When Cu3Al2 in C2/m is calculated with PBEsol, the cell parameter a is 8.127 Å, the b-axis lattice constant is 3.630 Å, the cell length c is 5.814 Å, the density ρ is 6.506 g cm⁻³, the mean nearest-neighbour (NN) spacing is 2.530 Å and the angle β between the conventional lattice vectors a and c is 133.3 °. Measurements on Cu3Al2 (δ) find a density of 6.25 g/cm³.
When the (100) surface of monoclinic CoNiSi4 in C2/m, no. 12 (12.3 Å thin film) is calculated with r²SCAN, the near-Fermi-level density of states (DOS, window half-width ≈ 0.2 eV) is 0.239 states/eV per atom.
We ran HSE06@PBE on neutral aluminum on the gallium site in trigonal GaAlN2 in P3m1, no. 156 (+0.5% biaxial strain in the (0001) plane, 36-atom supercell) and found that its calculated widest DOS gap near the Fermi level E_F is 4.302 eV and its calculated energy of the lowest unoccupied state relative to the highest occupied state is 4.302 eV.
We ran revTPSS on a neutral Si-on-Pt antisite in Pt2Si in I4/mmm (24-atom cell) and found that its near-Fermi-level density of states (DOS, window half-width ≈ 0.4 eV) is 0.361 states/eV per atom.
When Co2NiSi6 in P-3m1 is calculated with r²SCAN, the near-Fermi-level density of states (DOS, window half-width ≈ 0.2 eV) is 0.209 states/eV per atom.
When the (010) surface of monoclinic ScCu3In2O6 in C2/m, no. 12 (9.8 Å thin film) is calculated with PBE, the E_vac − E_CBM is 3.73 eV.
When monoclinic Pd3Ni3Ge2Si in Pm, no. 6 is calculated with PBE, the volume per atom is 13.8 Å³ per atom.
We ran BLYP on hexagonal rhenium diboride in P6_3/mmc, no. 194 and found that its near-Fermi-level density of states (DOS, window half-width ≈ 0.4 eV) is 0.223 states/eV per atom.
We ran PET-OMat-S (machine-learned potential) on C40 tungsten silicide and found that its volume per atom is 13.6 Å³ per atom. In experiments on WSi2 (I4/mmm), the volume is 13.48 Å³/atom (diffraction).
When a copper-for-nickel substitution in B2 NiGa (1 out of 16) is calculated with PBE, the ΔE_sub is 0.70 eV.
When a titanium-for-hafnium substitution in cubic BaHfAl4 in F-43m, no. 216 (1 out of 4) is calculated with r²SCAN, the near-Fermi-level density of states (DOS, window half-width ≈ 0.4 eV) is 0.609 states/eV per atom, the net μ_spin per cell is 0.001 Bohr magnetons and the maximum spin magnetic moment on a single atom is 0.002 Bohr magnetons.
When trigonal Ti3CN2 in P-3m1, no. 164 is calculated with revPBE, the near-Fermi-level density of states (DOS, window half-width ≈ 0.4 eV) is 0.374 states/eV per atom.
We ran SevenNet-0 (machine-learned potential) on monoclinic Ni8Ge5Si3 in Pm, no. 6 and found that its volume per atom is 13.1 Å³ per atom.
When rhombohedral CaSiGe in R3m, no. 160 is calculated with PBEsol, the Debye temperature (elastic) is 418.8 K.
We ran PBEsol on the (100) surface of monoclinic WMoSi4 in C2/m, no. 12 (15.7 Å thin film) (remark: doubtful: it includes the strain energy of another functional's geometry) and found that its surface energy σ is 2.71 J/m2.
We ran PBEsol on the (100) surface of monoclinic PdCu5 in C2/m, no. 12 (19.0 Å thin film) and found that its near-Fermi-level density of states (DOS, window half-width ≈ 0.2 eV) is 0.361 states/eV per atom.
When a cadmium-for-thallium substitution in rhombohedral TlIn in R-3m, no. 166 (12.5% Cd doping) is calculated with LDA, the near-Fermi-level density of states (DOS, window half-width ≈ 0.4 eV) is 0.407 states/eV per atom.
We ran r²SCAN on the (010) surface of monoclinic Ir3Rh in C2/m, no. 12 (5.4 Å thin film) (remark: doubtful: it includes the strain energy of another functional's geometry) and found that its surface energy σ is 3.14 J/m2.
When the (100) surface of orthorhombic strontium hafnium oxide in Pnma, no. 62 (8.6 Å thin film) is calculated with PET-MAD-S 1.6+D3(BJ) (machine-learned potential), the surface energy σ is 1.70 J/m2.
When the (110) surface of chalcopyrite BeSnAs2 (15.8 Å thin film) is calculated with r2SCAN+rVV10, the E_vac − E_CBM is 4.57 eV.
When monoclinic W3Mo4 in C2/m, no. 12 is calculated with PBE, the near-Fermi-level density of states (DOS, window half-width ≈ 0.2 eV) is 0.557 states/eV per atom.
When orthorhombic Ca3SnH2 in Cmcm, no. 63 is calculated with HSE06@PBE, the calculated band gap is 0.65 eV.
When the (110) surface of B1 magnesium monoxide (13.5 Å thin film) is calculated with PBE, the E_vac − E_CBM is 2.56 eV. Experimentally, MgO (Fm-3m) has an electron affinity of 1 eV.
We ran PBE on the (10-10) surface of 4H-carborundum in P6_3mc, no. 186 (10.7 Å thick hydrogen-passivated film) and found that its γ (relative to bulk and molecular H2) is -0.078 J/m2.
When orthorhombic In3GaPSb3 in Amm2, no. 38 is calculated with PBEsol, the volume per atom is 30.7 Å³ per atom.
When rhombohedral Bi2FeRuO6 in R3, no. 146 is calculated with SevenNet-0 (machine-learned potential), the volume per atom is 13.2 Å³ per atom.
When a two-dimensional (2D) nanosheet of monoclinic ZrSn2S6 in C2/m, no. 12 (1L nanosheet) is calculated with PBE+D3(BJ), the valence band maximum below the vacuum level is 6.59 eV.
When rhombohedral ScInO3 in R3c, no. 161 is calculated with MACE-MPA-0 (machine-learned potential), the shear modulus (VRH average) is 71.39 GPa, the E_Hill is 186.7 GPa, the elastic tensor component C11 is 274.4 GPa, the elastic tensor component C12 is 134.2 GPa, the elastic tensor component C13 is 103.9 GPa and the elastic tensor component C33 is 234.2 GPa.
We ran PET-OMat-S+D3(BJ) (machine-learned potential) on the (100) surface of orthorhombic Ga3PSb2 in Imm2, no. 44 (8.3 Å thin film) and found that its surface energy σ is 0.71 J/m2.
When trigonal Sc2BAlN4 in P3m1, no. 156 is calculated with PBEsol, the volume per atom is 11.2 Å³ per atom.
We ran PBE on a (11-20) film of KYF4 (about 8 Å thick (on the ordered crystal's own axes), with Rb for the outermost K) and found that its valence band maximum below the vacuum level is 7.53 eV.
We ran r2SCAN+D3(BJ)-ATM on a neutral magnesium vacancy in tetragonal MgGa2GeN4 in I-4, no. 82 (simulation box of 40 atoms) and found that its net μ_spin per cell is 2 Bohr magnetons and its maximum spin magnetic moment on a single atom is 0.314 Bohr magnetons.